| Formula | Space group | System | Theory | Remark | top zone-centre optical mode [cm-1] | experimental value |
|---|---|---|---|---|---|---|
| PtSrTe | I4<sub>1</sub>md, no. 109 | - | r2SCAN | without LO-TO splitting | 175 | - |
| Sn<sub>3</sub>CdCaO<sub>8</sub> | Cm, no. 8 | - | r2SCAN | without LO-TO splitting | 637 | - |
| 3R-MoSe<sub>2</sub> | - | +1.5% [11-20] uniaxial strain | PET-OMAD-S+D3(BJ) (machine-learned potential) | without LO-TO splitting | 352 | MoSe2 (bilayer, P63/mmc): highest zone-centre phonon 354 cm⁻¹ (few layers, 2 layers, 4 K, near-resonant Raman) |
| Cd<sub>5</sub>S<sub>4</sub>Se | R3m, no. 160 | - | HSE03 | without LO-TO splitting | 293 | - |
| NiBa<sub>2</sub>Ge | R3m, no. 160 | - | PET-OMat-S (machine-learned potential) | without LO-TO splitting | 164 | - |
| Fe<sub>2</sub>YLaGe<sub>2</sub>Si<sub>4</sub> | Amm2, no. 38 | - | r2SCAN | without LO-TO splitting | 415 | - |
| h-BN | P6<sub>3</sub>/mmc, no. 194 | shear strain of +3% between the [1-100] and [0001] directions | r2SCAN+rVV10 | doubtful: the differences between the cells may be largely numerical noise or rounding; without LO-TO splitting | 1371 | unstrained BN (hexagonal, P63/mmc): highest zone-centre phonon 1370 cm⁻¹ (Lorentz oscillator parameters from literature infrared data) |
| AgTi | Pmma, no. 51 | - | EAM (force field) | without LO-TO splitting | 244 | - |